Calculated properties

t-tellurium by r2SCAN+D3(BJ) → V/N 34 Å3/atom [experiment: volume 34.00 Å³/atom (diffraction)]